triclinic C$_{14}$H$_{20}$MnN$_2$O$_{10}$ in P$\bar{1}$ by r²SCAN+rVV10 -> V/N 8.7 Å³/atom; vs experiment: volume = 9.37 Å³/atom (295 K, diffraction)
monoclinic Fe$_2$Ir in C2/m by r2SCAN -> V/N 13.0 Å³/atom
tetragonal HfZrGa$_6$ in P4/mmm by r2SCAN -> V/N 17.0 Å³/atom
tetragonal Sr$_2$LaAg in P4mm by r2SCAN -> V/N 39.7 Å³/atom
hexagonal Fe$_3$Zn$_4$ in P6$_3$/m by r2SCAN -> V/N 13.0 Å³/atom
tetragonal K$_5$ZnO$_2$Te in P4/mmm by r²SCAN+rVV10 -> V/N 29.1 Å³/atom
monoclinic Cs$_2$HgU$_2$Te$_6$ in C2/m by r²SCAN+rVV10 -> V/N 43.1 Å³/atom
Ni2GaGe2 in Pmmn by r2SCAN -> V/N 13.9 Å³/atom